compound; symmetry; system; experiment; theory; remark; result
tetragonal Cd5OTe4; I-4m2, #119; -; -; PBE0; -; theoretical smallest valence-to-conduction band gap at the same k-point 1.829 eV
tetragonal PtFeHf2Sb2; I-42d, #122; (001)-plane biaxial strain: -1.2%; -; AK13; -; theoretical smallest valence-to-conduction band gap at the same k-point 1.536 eV
monoclinic Hg4CdSe2Te3; C2/m, #12; pressurized to 3 GPa; -; DFT (r2SCAN); -; volume per atom 25.4 Å3/atom
rhombohedral SnCdPb2S4; R-3m, #166; -; -; r2SCAN+SOC; -; ΔEf -0.56 eV per atom
NbRh; Pmma; -; -; AM05; doubtful: it includes the strain energy of another functional's geometry; ΔEf -0.39 eV per atom
orthorhombic CBr3F (tribromofluoromethane); Pnma, #62; pressurized to 6 GPa; -; vdW-DF-cx; doubtful; electron effective mass m* 2.89 mₑ
tetragonal AuLa2LiO2S2; P-4m2, #115; -; -; TM; -; ΔEf -2.28 eV per atom
C6H10Br2HgN2S4; P-1; at 1.5 GPa; C6H10Br2HgN2S4 (P-1) at ambient pressure: volume = 14.02 Å³/atom (293 K, diffraction); r2SCAN+D3(BJ); -; volume per atom 12.6 Å3/atom